When an ultrathin sheet of PbGeAs2 is calculated with PBE+D3(BJ) (remark: doubtful: the gap is so narrow that the bands may be crossed or inverted), the calculated bandgap energy is 0.07 eV.

When a sheet of SnScSbTe4 is calculated with GGA-PBEsol (remark: doubtful), the ionization potential (IP) is 5.59 eV.

We ran MACE-MPA-0 (machine-learned potential) on a sheet of IrO2 (+0.5% biaxial strain in its plane) and found that its lowest ω_opt(Γ) (< 0 if imaginary) is 382.6 1/cm.

Experiment gives RbBr (Fm-3m) a band gap of 7.2 eV (NaCl structure). When rock-salt rubidium bromide in Fm-3m is calculated with GW (G₀W₀@PBE), the calculated lowest direct bandgap is 6.735 eV.

When Ti2NbVSe8 in Pmmm is calculated with LDA, the volume is 21.6 Å³ per atom.

When TiGeSi in C2/c (+1% uniaxial strain parallel to [001]) is calculated with MACE-MPA-0 (machine-learned potential), the elastic strain energy is 1.275 meV/atom and the uniaxial stress (+ tensile, − compressive) is 2.689 GPa.

We ran GGA-PBEsol on Ga3Al3Sb3Bi2As in Cm and found that its calculated bandgap energy is 0.00 eV.

When NaMgBi in P4/nmm is calculated with r²SCAN, the electron band mass is 0.07 mₑ.

When Pt8Ga2Te in P4/mmm is calculated with SevenNet-0 (machine-learned potential), the lowest ω_opt(Γ) (< 0 if imaginary) is 23.13 1/cm.

When CaMgGe in F-43m is calculated with PBE+D3, the lowest ω_opt(Γ) (< 0 if imaginary) is 202.1 1/cm.

When ordered AlAs0.5Sb0.5 in R3m ((0001)-plane biaxial strain: -1.5%) is calculated with LDA, the lowest ω_opt(Γ) (< 0 if imaginary) is 55.12 1/cm.

When HfTaO4 in R-3m is calculated with GGA-PBEsol, the electronic density of states near the Fermi level (within about 0.2 eV) is 0.869 states/eV per atom.

When Nb3TiO8 in C2/m is calculated with MACE-MPA-0 (machine-learned potential), the ΔEf is -2.73 eV atom⁻¹.

When ordered InP0.2As0.8 in I-4m2 (-1.5% uniaxial strain parallel to [110]) is calculated with GFN1-xTB (tight binding), the volume is 27.7 Å³ per atom.

When merenskyite (palladium ditelluride) (under 6 GPa pressure) is calculated with GGA-PBEsol, the lowest ω_opt(Γ) (< 0 if imaginary) is 91.65 1/cm.

When Cs3Rb2Br2I3 in I4/mmm (+1.6% uniaxial strain parallel to [001]) is calculated with GGA-PBE, the electron band mass is 0.35 mₑ.

We ran WC on TiSiC2 in P63mc (+1.6% biaxial strain in the (11-20) plane) and found that its electron band mass is 0.69 mₑ.

We ran revPBE+D3(BJ) on wurtzite beryllium monoxide in P63mc ((10-10)-plane biaxial strain: +1.6%) and found that its elastic strain energy is 7.661 meV/atom and its mean in-plane stress σ∥ (positive = tensile) is 9.090 GPa.

Measurements on unstrained CuInO2 (delafossite, R-3m) find a = 3.292, c = 17.388 Å. We ran GGA-PBEsol on delafossite CuInO2 in R-3m (+1.6% biaxial strain in the (11-20) plane) and found that its c is 17.58 angstrom, its mass density is 6.280 g/cm^3, its mean NN distance is 1.931 angstrom, its minimum first-shell coordination distance d_min of In is 2.190 angstrom, its maximum distance from In to its first-shell neighbors is 2.217 angstrom and its strain component in the direction normal to (11-20) is -1.570 %.

In the lab, Na2CoGeO4 (Pc) shows a volume of 13.38 Å³/atom (diffraction). We ran GGA-PBEsol on Na2CoGeO4 in Pmn21 (no spin) and found that its volume is 13.0 Å³ per atom.

When AuAg3In3Ga in Amm2 (-2% biaxial strain in the (010) plane) is calculated with GGA-PBE, the maximum distance from Au to its first-shell neighbors is 3.244 angstrom and the strain component in the direction normal to (010) is 3.442 %.

We ran HSE03 on KLaHfTiO6 in F-43m (at 8 GPa) and found that its calculated lowest direct bandgap is 3.688 eV.

We ran rSCAN on anhydrous cadmium sulfate (CdSO4) in Cmcm and found that its calculated lowest direct bandgap is 3.863 eV.

When PdAu6CuIn2 in P3m1 is calculated with AM05, the calculated bandgap energy is 0.00 eV.

In the lab, unstrained BaCuSF (P4/nmm) shows an optical gap of 3.2 eV (at about 300 K). When barium copper sulfide fluoride (BaCuSF) in P4/nmm (at the lattice parameters of BaCuSeF) is calculated with GGA-PBEsol, the calculated lowest direct bandgap is 1.419 eV.

We ran GGA-PBE on Ta6Mn4Al5 in P42/mnm and found that its ΔEf is -0.11 eV atom⁻¹.

When an ultrathin sheet of ordered GeSe0.5Te0.5 (in-plane strain: +3%, biaxial) is calculated with rev-vdW-DF2, the directional harmonic mean hole mass ⟨1/mh*⟩⁻¹ is 0.305 mₑ, the elastic strain energy is 12.32 meV/atom and the mean normal membrane stress (tension positive) is 2.876 N/m.

When an ultrathin sheet of ordered SnSe1.5Te0.5 is calculated with GGA-PBE (remark: doubtful), the conduction band minimum below the vacuum level is 5.26 eV.

When ZrGeSi2O8 in Imm2 is calculated with GGA-PBEsol, the directional harmonic mean hole mass ⟨1/mh*⟩⁻¹ is 1.592 mₑ.

When Ti3CN2 in Immm ((010)-plane biaxial strain: -1.2%) is calculated with GFN1-xTB (tight binding), the volume is 9.3 Å³ per atom.

When Sr2HfZrO6 in P4/mbm is calculated with GGA-PBE, the volume is 14.1 Å³ per atom.

When Mg2ZnO3 in P-3m1 (+3% biaxial strain in the (0001) plane) is calculated with HSE03, the calculated bandgap energy is 4.33 eV.